DFT results

Formula, Symmetry, Case, Method, Remark, Result, measured
SrFeO6I, P312, "(11-20) surface, 7.8 Å film", HSE06, not the ground state; doubtful: two programs disagree under PBEsol, maximum atom-resolved spin moment 3.015 μB, -
Hg2Cd4S3Te3, "Cm, No. 8", -, Stillinger-Weber (force field), -, K0 51 GPa, -
Tl3WO3F3, R3, -, PBEsol, -, median of the optical transition energies 6.235 eV, -
ordered Sn0.5Si0.5C2N4, "P-43m, No. 215", -, PBEsol, -, median of the optical transition energies 6.201 eV, -
In3Au2PtSc3, "P31m, No. 157", "Mg-on-In substitution, substituted fraction x = 1/9", r2SCAN+SOC, -, "near-Fermi-level density of states (DOS, window half-width ≈ 0.4 eV) 0.473 states/eV per atom", -
Mn3BaO6, "C2/m, No. 12", "C-on-O substitution (site 6 of 7), substituted fraction x = 1/24", r2SCAN, not the ground state, "near-Fermi-level density of states (DOS, window half-width ≈ 0.4 eV) 0.115 states/eV per atom; degree of spin polarisation around EF 97.35 %; total magnetic moment per cell 42 μB; maximum atom-resolved spin moment 3.395 μB", -
Bi4Ga4CdS, "Cm, No. 8", "neutral Bi monovacancy (site 3 of 4), supercell of 30 atoms", PBEsol, doubtful, total magnetic moment per cell 0.207 μB; maximum atom-resolved spin moment 0.017 μB, -
WMoAl2, P4mm, "(110) surface, 11.4 Å film", LDA, -, work function φ 4.76 eV, -
Pd5Te, Cmmm, "(100) surface, 8.1 Å film", MACE-MPA-0 (machine-learned potential), -, γ_surf 1.12 J/m^2, -
Zn2Rh4HfMg, "P4/mmm, No. 123", "neutral Zn monovacancy (site 2 of 2), supercell of 32 atoms", vdW-DF3-opt2, -, "near-Fermi-level density of states (DOS, window half-width ≈ 0.4 eV) 0.479 states/eV per atom", -
Cu2Ca3O4Br2, "I4/mmm, No. 139", -, HSE06+D3(BJ), doubtful: it includes the strain energy of another functional's geometry, formation energy per atom -2.02 eV atom⁻¹, -
scrutinyite-type SnO2, -, "Re-on-Sn substitution, substituted fraction x = 1/8", r2SCAN+D3(BJ), -, calculated maximum gap around the Fermi energy 1.696 eV; calculated ε(lowest unoccupied) − ε(highest occupied) 0.132 eV, "SnO2 (Pbcn): band gap 3.74 eV (film, optical transmission)"